First-principles data

We ran SCAN on In2Ga4P3As3 (Cm) and found that its energy of mixing from In2PAs and Ga2PAs in the Cm structure is 17.76 meV/atom. We ran DFT-PBEsol on a nitrogen-on-carbon substitution (next to 4 Nb and 2 Ta) in NbTa2C3 (No. 139) (1 out of 15) and found that its density of states within about 0.4 eV of the Fermi level is 0.328 states/eV per atom. We ran DFT-PBEsol on the (11-20) surface of WC-type MoN (P-6m2) (7.2 Å film) (remark: doubtful: it includes the strain energy of another functional's geometry) and found that its surface energy is 2.4 J/m². When a sheet of TaMoSe4 is calculated with WC (remark: doubtful), the density of states within about 0.4 eV of the Fermi level is 0.518 states/eV per atom. We ran DFT (LDA) on a titanium-on-scandium substitution in MgCu2-type Al2Sc (1 out of 8) and found that its density of states within about 0.4 eV of the Fermi level is 0.552 states/eV per atom. We ran PBE+D3(BJ) on a 2D sheet of 4H-SnS2 (No. 186) (3-layer-thick film) and found that its mean electron mass is 0.36 electron masses. When a neutral P interstitial in GaAlP2 (P-4m2) (32-atom cell) is calculated with DFT-r2SCAN (remark: doubtful), the net spin moment of the cell is 0.978 μB. When Bi4Sb2Te9 (No. 12) is calculated with PET-OMat-S+D3(BJ) (machine-learned potential), the bulk modulus is 36 GPa. When a neutral indium vacancy defect in rock salt InN (No. 225) (In-rich environment, 32 atoms per supercell) is calculated with revPBE (remark: doubtful: it includes the strain energy of another functional's geometry), the defect formation energy is 3.4 eV. When a (001) slab of TiZrO4 (No. 12) (12.9 Å thick layer) is calculated with DFT-PBEsol, the calculated band gap is 3.0 eV. In the lab, bulk TiZrO4 (alloy, Pbcn) shows a band gap of 3.65 eV (diffuse reflectance at room temperature). When NbScB2 (No. 31) is calculated with DFT-r2SCAN, the energy of formation is -0.7 eV per atom. When a (11-20) slab of Al2Ni3Ti (No. 164) (6.1 Å thick layer) is calculated with DFT-PBEsol, the density of states within about 0.2 eV of the Fermi level is 0.634 states/eV per atom. We ran DFT-PBE on CaBaF2Cl2 (No. 74) and found that its calculated band gap is 5.6 eV. When neutral antisite nickel on the silicon sublattice (10-fold site) in NiCoSi4 (No. 166) (24-site supercell, all Δμ = 0 relative to the elemental phases) is calculated with DFT-PBEsol, the defect formation energy is 1.2 eV. We ran DFT-PBEsol on the (0001) surface of TaGe2 (P6222) (13.5 Å film) and found that its work function is 4.4 eV. We ran Stillinger-Weber (force field) on a 2D sheet of WMo2S3Te3 and found that its mean in-plane Young's modulus of the sheet is 80.69 N/m. When a (10-10) slab of NbZr2N3 (No. 164) (8.3 Å thick layer) is calculated with DFT-PBE (remark: doubtful: it includes the strain energy of another functional's geometry), the surface energy is 2.5 J/m². We ran DFT-PBE on a (11-20) slab of SnPb4Se5 (No. 166) (4.3 Å thick layer) (remark: doubtful: it includes the strain energy of another functional's geometry) and found that its surface energy is 0.2 J/m². We ran PW91 on a (001) slab of rock salt ScN (11.2 Å thick layer) and found that its work function is 3.5 eV. We ran PBE+D4 on the (11-20) surface of Al2CS (R-3m) (4.8 Å film) and found that its calculated band gap is 0.0 eV. When neutral antisite zinc on the copper sublattice (site 3 of 3) in ZnCuO2 (No. 156) (48-site supercell, all Δμ = 0 relative to the elemental phases) is calculated with MACE-MPA-0 (machine-learned potential), the defect formation energy is -1.8 eV. We ran DFT (LDA) on In3AlO6 (No. 146) and found that its mean electron mass is 0.22 electron masses. We ran HSE06@PBE on a 2D sheet of HfSSe (No. 156) (2-layer-thick film) and found that its ionization potential is 6.1 eV. We ran DFT-r2SCAN on RuWN2 (No. 156) and found that its density of states within about 0.4 eV of the Fermi level is 0.484 states/eV per atom.